DFT results

At the PBE+SOC level, rock-salt SnTe (Fm-3m) (+1% biaxial strain in the (110) plane) shows an atomic volume of 33.8 Å3/atom. Experiment gives unstrained SnTe (Fm-3m) a volume of 31.45 Å³/atom (diffraction).

According to DFT-PBE, ScYN₂ (C2/m) has an atomic volume of 13.1 Å3/atom.

At the PET-OMat-S (machine-learned potential) level, Ru₄Pt (P3̄m1) shows an atomic volume of 14.2 Å3/atom.

At the PET-MAD-S 1.6 (machine-learned potential) level, AuCuSn₂ (P3̄m1) shows an atomic volume of 20.7 Å3/atom.

At the PET-MAD-S 1.6 (machine-learned potential) level, ZnTe (P63mc) (+0.5% uniaxial strain along [0001]) shows an atomic volume of 28.6 Å3/atom. In the lab, unstrained ZnTe (F-43m) shows a volume of 28.08 Å³/atom (diffraction).

At the DFT-PBEsol level, AgMg₂GaSe₄ (Pmn2₁) (+2.4% (010) biaxial strain) shows an atomic volume of 25.9 Å3/atom.

According to MACE-MPA-0 (machine-learned potential), SnGe2SiO8 (Pmmm) (+1.5% biaxial strain in the (001) plane) has an atomic volume of 10.3 Å3/atom.

At the DFT-PBE level, In₈PAs₇ (R3) (uniaxial [11̄00] strain of +1.5%) shows an atomic volume of 26.8 Å3/atom.

At the DFT-PBE level, SnNbO₃ (Pm3̄m) shows an atomic volume of 13.5 Å3/atom.

At the DFT-PBEsol level, GeSi₇ (R3) shows an atomic volume of 18.4 Å3/atom.

According to DFT-PBEsol, InY₆Li (P6̄m2) has an atomic volume of 27.9 Å3/atom.

According to DFT (r2SCAN), TiMo₃CN₃ (P3m1) has an atomic volume of 10.1 Å3/atom.

According to DFT (LDA), WSTe (P-6m2) (+1.2% biaxial strain in the (0001) plane) has an atomic volume of 20.7 Å3/atom.

According to Tersoff (force field), SC16 gallium arsenide (+3% (111) biaxial strain) has an atomic volume of 21.2 Å3/atom. In the lab, unstrained GaAs (F-43m) shows a volume of 22.59 Å³/atom (diffraction).

According to DFT-PBEsol, Al₄As₃Sb (R3m) (+1.2% (101̄0) biaxial strain) has an atomic volume of 24.8 Å3/atom.

According to SevenNet-l3i5 (machine-learned potential), PbLa₂ZrO₆ (I4̄2m) has an atomic volume of 17.2 Å3/atom.

At the DFT-PBEsol level, ZrNb₄C₂N₃ (R3m) shows an atomic volume of 11.0 Å3/atom.

According to PET-OMat-S (machine-learned potential), Fe₂PtPdNi₄ (Amm2) has an atomic volume of 12.4 Å3/atom.

At the DFT-PBEsol level, GaAlO₃ (R3m) shows an atomic volume of 9.6 Å3/atom.

According to AM05, Ni (nickel) (I4/mmm) (at 4 GPa) has an atomic volume of 10.3 Å3/atom. Measurements on Ni (Fm-3m) at ambient pressure find a volume of 10.94 Å³/atom (293 K, diffraction).

At the DFT-PBE level, CaCd2ZnO4 (Pm) shows an atomic volume of 15.9 Å3/atom.

According to DFT-PBE, Si2GeO6 (C2) (+1% uniaxial strain along [010]) has an atomic volume of 13.6 Å3/atom.

At the DFT-PBEsol level, TiTa₄NbC₆ (P3m1) (uniaxial [0001] strain of +2.4%) shows an atomic volume of 10.9 Å3/atom.

At the r2SCAN+D3(BJ) level, InSbSe3 (R3m) (-1.5% biaxial strain in the (0001) plane) shows an atomic volume of 25.8 Å3/atom.